When unstrained MoN (P63mc) is measured, the volume is 10.01 Å³/atom (diffraction). SevenNet-0 (machine-learned potential) predicts that NiAs-type MoN (P63/mmc) (+4.5% biaxial strain in the (0001) plane) has a volume per atom of 10.7 Å3/atom.

DFT (LDA) predicts that MoSe2Te2Ti (Pm) has a volume per atom of 22.3 Å3/atom.

As measured, TiO2 (Pbca) has a volume of 10.72 Å³/atom (diffraction). MACE-MPA-0 (machine-learned potential) predicts that brookite TiO2 (Pbca) has a volume per atom of 11.1 Å3/atom.

PET-MAD-S 1.6 (machine-learned potential) gives CaHfSb2S2 (P4mm) a volume per atom of 23.0 Å3/atom.

PET-OMat-S (machine-learned potential) gives CuNb (Pm-3m) a volume per atom of 15.3 Å3/atom.

PET-OMat-S (machine-learned potential) gives Zr2O3S (Pmm2) (+1% biaxial strain in the (001) plane) a volume per atom of 17.1 Å3/atom.

DFT (r2SCAN) predicts that CsKBr2 (P-3m1) has a volume per atom of 42.0 Å3/atom.

EAM (force field) gives Fe13Co3 (P4/mmm) (+1.5% biaxial strain in the (001) plane) a volume per atom of 11.7 Å3/atom.

DFT (LDA) gives In2NP (P3m1) (-0.8% biaxial strain in the (10-10) plane) a volume per atom of 19.6 Å3/atom.

PET-OMat-S (machine-learned potential) predicts that Cl2LuP2Ta (R-3m) (at 6 GPa) has a volume per atom of 18.5 Å3/atom.

DFT (r2SCAN) gives SnSi3O8 (P2/m) a volume per atom of 8.8 Å3/atom.

SevenNet-0+D3(BJ) (machine-learned potential) predicts that AsBi5Se3Te3 (P3m1) (+2% biaxial strain in the (0001) plane) has a volume per atom of 30.5 Å3/atom.

DFT (PBE) predicts that Bi2O2Te (I4/mmm) has a volume per atom of 21.2 Å3/atom.

DFT (PBEsol) gives zirconium molybdenum oxide (ZrMoO5) (I4mm) a volume per atom of 19.1 Å3/atom.

Measurements on Br3CsPb (Pm-3m) find a volume of 40.45 Å³/atom (diffraction). DFT (PBE) predicts that cubic Br3CsPb (Pm-3m) has a volume per atom of 42.9 Å3/atom.

Experiment gives LiNbO3 (R3c) a volume of 10.62 Å³/atom (293 K, diffraction). PET-OMat-S (machine-learned potential) predicts that ferroelectric LiNbO3 (R3c) has a volume per atom of 11.1 Å3/atom.

PBE+D3(BJ) predicts that Ga6BAs3Sb4 (R3m) has a volume per atom of 24.9 Å3/atom.

Measurements on CaO3Sn (Pm-3m) at ambient pressure find a volume of 10.97 Å³/atom (diffraction). rigid-ion Morse (force field) gives cubic CaO3Sn (at 10 GPa) a volume per atom of 12.2 Å3/atom.

DFT (PBEsol) predicts that C4GePb5 (P3m1) has a volume per atom of 20.7 Å3/atom.

DFT (PBE) gives titanium niobium germanide (Ti2NbGe6) (C222) (-3% biaxial strain in the (010) plane) a volume per atom of 15.5 Å3/atom.

In the lab, La2Mg17 (P63/mmc) shows a volume of 25.05 Å³/atom (diffraction). DFT (PBEsol) gives La2Mg17 intermetallic (R-3m) a volume per atom of 24.3 Å3/atom.

DFT (PBEsol) gives In2GaPAs2 (Imm2) a volume per atom of 25.3 Å3/atom.

DFT (r2SCAN) gives SnSiGeO6 (P1) (-4.5% biaxial strain in the (001) plane) a volume per atom of 13.4 Å3/atom.

MACE-MPA-0 (machine-learned potential) gives Al2AsP (R-3m) (+1% biaxial strain in the (0001) plane) a volume per atom of 17.4 Å3/atom.